| compound | space group | system | theory | volume [Å³ per atom] | measured |
|---|---|---|---|---|---|
| antifluorite dimagnesium plumbide | - | - | SevenNet-0 (machine-learned potential) | 28 | volume = 26.38 Å³/atom (293 K, diffraction) |
| orthorhombic B4GeZn | Pmmm, orthorhombic | P = 6 GPa | r2SCAN | 9 | - |
| titanium molybdenum platinum silicide (Ti<sub>2</sub>MoPtSi<sub>4</sub>) | Pm | under an applied pressure of 4 GPa | PBEsol | 14 | - |
| IrCuAl | C2/m | at 2 GPa | PET-MAD-S 1.6 (machine-learned potential) | 13 | - |
| zinc telluride | - | under biaxial strain of +2% in the (111) plane | bond-order (force field) | 28 | unstrained ZnTe (F-43m): volume = 28.22 Å³/atom (diffraction) |
| β-quartz germanium oxide | - | - | PET-OMat-S (machine-learned potential) | 17 | GeO2 (P42/mnm): volume = 9.20 Å³/atom (diffraction) |
| SnPb<sub>3</sub>C<sub>2</sub>Ge<sub>2</sub> | Pmm2 | - | MACE-MPA-0 (machine-learned potential) | 24 | - |
| intermetallic Ti<sub>2</sub>GaAl | Pmm2 | uniaxially strained by -1.5% along [100] | LDA | 15 | - |
| Ge3Sn | P21/m | +1.6% biaxial strain in the (001) plane | r2SCAN | 26 | - |
| niobium(IV) oxide | C2/m | under biaxial strain of -1.2% in the (100) plane | SevenNet-l3i5 (machine-learned potential) | 14 | unstrained NbO2 (I41/a): volume = 11.68 Å³/atom (diffraction) |
| lead silicide (Pb<sub>3</sub>Si) | P-4m2 | - | LDA | 34 | - |
| cadmium(II) telluride | - | - | rSCAN | 35 | volume = 34.01 Å³/atom (diffraction) |
| intermetallic NiCu<sub>9</sub> | P-6m2 | - | PBEsol | 11 | - |
| In<sub>4</sub>PAsSb<sub>2</sub> | Pm | - | PBE | 32 | - |
| L12 Pt<sub>3</sub>Al | - | uniaxially strained by +3% along [110] | PBE | 15 | - |
| SrN2 | I4/mmm | - | PET-MAD-S 1.6 (machine-learned potential) | 15 | - |
| hafnium zirconium chloride (HfZrCl<sub>8</sub>) | P2 | - | LDA | 24 | - |
| iron platinum arsenide (FePtAs) | P-62m | - | PET-OMat-S (machine-learned potential) | 15 | - |
| Sn<sub>2</sub>GeSiO<sub>8</sub> | Cmm2 | under biaxial strain of +3% in the (010) plane | PBEsol | 11 | - |
| alpha-Ga2O3 | R-3c | -1.2% uniaxial strain along [11-20] | PET-OMAD-S (machine-learned potential) | 10 | unstrained Ga2O3 (C2/m): volume = 10.44 Å³/atom (273 K, diffraction) |
| hafnium platinum silicide (HfPtSi<sub>2</sub>) | Pmc2<sub>1</sub> | under biaxial strain of -1.2% in the (010) plane | r2SCAN | 16 | - |
| chromium sesquiselenide | R-3 | - | MACE-MPA-0 (machine-learned potential) | 21 | volume = 19.49 Å³/atom (diffraction) |
| lithium tantalum selenide (LiTaSe<sub>3</sub>) | R-3c | - | r2SCAN | 22 | - |
| Zn2Ge2AsP3 | C2 | - | r2SCAN | 21 | - |
| magnesium zinc oxide (Mg<sub>5</sub>ZnO<sub>6</sub>) | Cmmm | under an applied pressure of 5 GPa | optB88-vdW | 9 | - |
| intermetallic TiCu | P-6m2 | - | PBEsol | 14 | TiCu (P4/mmm): volume = 14.08 Å³/atom (diffraction) |
| cobalt nickel silicide (CoNi<sub>3</sub>Si<sub>8</sub>) | Cmmm | under biaxial strain of +1% in the (001) plane | WC | 13 | - |
| HfZrSe<sub>2</sub>Te<sub>2</sub> | P2/m | uniaxially strained by +1.2% along [001] | rVV10 | 29 | - |
| BaSnCO | P3m1 | at 3 GPa | PBE | 21 | - |
| calcium difluoride | P4<sub>2</sub>/mnm | - | SevenNet-l3i5 (machine-learned potential) | 16 | CaF2 (Fm-3m): volume = 13.59 Å³/atom (diffraction) |
| calcium magnesium disilicate diopside | - | - | rigid-ion Morse (force field) | 11 | volume = 10.97 Å³/atom (diffraction) |
| Ge<sub>5</sub>Si<sub>3</sub> | Pmm2 | uniaxially strained by +1.5% along [100] | Tersoff (force field) | 22 | - |